{"compound": "hafnium zirconium molybdenum silicide (HfZr3Mo2Si4)", "space_group": "Immm, #71", "method": "PET-OMat-S (machine-learned potential)", "volume [Å3/atom]": 17.1}
{"compound": "intermetallic Au2AgCu2In", "space_group": "P3m1, #156", "method": "SevenNet-0 (machine-learned potential)", "volume [Å3/atom]": 17.0}
{"compound": "intermetallic TiVFeCo", "space_group": "F-43m, #216", "system": "+1.6% isotropic strain within the (001) plane", "method": "r2SCAN", "remark": "doubtful", "volume [Å3/atom]": 12.9}
{"compound": "intermetallic Ru3Co", "space_group": "Immm, #71", "method": "PBEsol", "remark": "doubtful: it relaxed to a cell whose proportions differ from the given one's by over 8%", "volume [Å3/atom]": 12.8}
{"compound": "strontium copper telluride (SrCuTe2)", "space_group": "Cmcm, #63", "method": "PBEsol", "volume [Å3/atom]": 31.1}
{"compound": "rocksaline MgMoN2", "method": "LDA", "volume [Å3/atom]": 9.4, "measured": "volume 9.68 Å³/atom (298 K, diffraction)"}
{"compound": "iron iridium arsenide (FeIrAs)", "space_group": "P-62m, #189", "method": "TM", "volume [Å3/atom]": 14.0}
{"compound": "Ga3AlSe2S2", "space_group": "P3m1", "system": "-1.2% uniaxial strain along [1-100]", "method": "r²SCAN+D3(BJ)", "volume [Å3/atom]": 22.8}